DFT results

* ferroelectric LiNbO3 (space group R3c), (11-20) surface, 10.3 Å film: DFT (PBEsol) conduction band minimum below the vacuum level 3.9 eV [measured: LiNbO3 (R3c): electron affinity 1.5 eV]
* Pb2STe (space group R-3m), As substituting for Te, 14.3% As: revPBE calculated width of the largest electronic gap close to EF 0.567 eV, calculated energy gap between occupied and unoccupied states 0.000 eV
* ordered Ga₀.₈Al₀.₂P₀.₄As₀.₆(100) surface (space group I4̄m2), film 7.9 angstroms in thickness: DFT (r2SCAN) calculated direct gap Eg,dir 1.797 eV
* WMoTe4 (space group P-6m2), In substituting for W, 1 in 4: rev-vdW-DF2 cell parameter a 3.555 Å, length of lattice vector c 14.53 Å, mean distance between the dopant and its 6 nearest neighbours 2.962 Å, per-atom volume change ΔV/V0 3.896 %
* Heusler GaMnCo₂, neutral antisite Mn on the Co sublattice, 32-site supercell: DFT (PBEsol) (remark: doubtful) electronic density of states near the Fermi level (within about 0.4 eV) 0.626 states/eV per atom, spin polarisation near the Fermi level 56.81 %, total spin magnetic moment of the cell 30.64 μ_B, maximum local spin moment 2.598 μ_B
* SnHf2SiO8 (space group Imm2): SevenNet-l3i5 (machine-learned potential) average volume per atom 11 Å3/atom
* ordered Sn₀.₅Ge₀.₅Se₀.₅Te₀.₅ (space group Pmc2₁), two-dimensional (2D) nanosheet, thickness 1 layer: GLLB-SC calculated direct gap Eg,dir 1.521 eV
* zinc-blende InSb(110) surface, film 11.5 angstroms in thickness: DFT (PBE) IP 4.5 eV [measured: ionisation energy 4.77 eV (single crystal, (110) face, photoelectric threshold)]
* Ge2SSe (space group P21/m), sheet, 3 layers: GLLB-SC calculated direct gap Eg,dir 1.997 eV [measured: bulk Ge2SSe (alloy, Pnma): smallest direct gap 1.38 eV (polarised absorption and photoreflectance)]
* alpha-LiSiNO(100) surface, film 13.1 angstroms in thickness: HSE06@PBE conduction band minimum below the vacuum level 1.9 eV
* ordered Hf₀.₇₅Zr₀.₂₅N (space group Pmmm): DFT (PBEsol) formation enthalpy -2.0 eV/atom
* WNbS₃Se (space group Cm), two-dimensional (2D) nanosheet, 2 ML: DFT (LDA) electronic density of states near the Fermi level (within about 0.2 eV) 0.484 states/eV per atom
* Ru₃LaGeSi (space group P6̄c2): DFT (PBE) electronic density of states near the Fermi level (within about 0.4 eV) 0.801 states/eV per atom
* CoRu₃(001) surface (space group C2/m), film 9.1 angstroms in thickness: DFT (r2SCAN) (remark: doubtful) vacuum work function 4.8 eV
* hcp Ag (space group P63/mmc), (11-20) surface, 4.3 Å film: DFT (PBE) vacuum work function 4.3 eV [measured: Ag (Fm-3m): work function 4.26 eV (pure bulk)]
* orthorhombic MnP (space group Pnma), (001) surface, 8.8 Å film: DFT (LDA) electronic density of states near the Fermi level (within about 0.2 eV) 0.667 states/eV per atom, spin polarisation near the Fermi level -39.64 %, maximum local spin moment 2.671 μ_B